DFT results

compound, space group, measured, functional, remark, bulk modulus K [GPa]
MoSi3C4, P3m1, -, PBEsol, -, 224
InGaAlAs3, Imm2, -, PBE, -, 58
Ni4Mn3Al, Im-3m, -, SevenNet-l3i5 (machine-learned potential), -, 162
HfTiNbN3, I4mm, -, PET-OMat-S (machine-learned potential), -, 260
cobalt metal, Fm-3m, bulk modulus 182 GPa (300 K), MEAM (force field), -, 195
Pb4Se3S, Pm-3m, -, PBEsol, -, 52
PtPdGeSi, P21/m, -, PET-MAD-S 1.6 (machine-learned potential), -, 140
Ga6N5P, Cm, -, PET-OMat-S (machine-learned potential), -, 137
TiPdSi2, Pmc21, -, PET-OMat-S (machine-learned potential), -, 138
galena (PbS), Fm-3m, "bulk modulus 62 GPa (298 K, adiabatic)", LDA, -, 65
GaAl3B2As4P2, Cm, -, PET-OMat-S (machine-learned potential), -, 86
MgZn5S3Te3, P31m, -, PET-OMAD-S (machine-learned potential), -, 54
tellurium, Pm-3m, Te (P3121): bulk modulus 23 GPa (measurement temperature between 1 and 300 K), WC, -, 60
Ca2WSeO8, I-4, -, PBE, -, 76
TiTa2Ru3, P4/mmm, -, PBEsol, -, 260
RuNi2Si6, I4/mmm, -, PET-OMat-S (machine-learned potential), -, 155
Ni2GeSi, P21/m, -, PET-OMat-S (machine-learned potential), -, 146
MgCo3O4, C2/m, -, PET-OMat-S (machine-learned potential), not the ground state, 153
TiNbRu4Al2, R-3m, -, PBEsol, -, 238
Co2GaAs, P21, -, SevenNet-l3i5 (machine-learned potential), -, 153
TiNbGe2, Cmmm, -, PBEsol, -, 146
InGa4AlSb6, Pm, -, SevenNet-0 (machine-learned potential), -, 41
K2Pt4Se3S3, Cm, -, MACE-MPA-0 (machine-learned potential), -, 29
Mo3MnAl2, P4mm, -, PBEsol, -, 202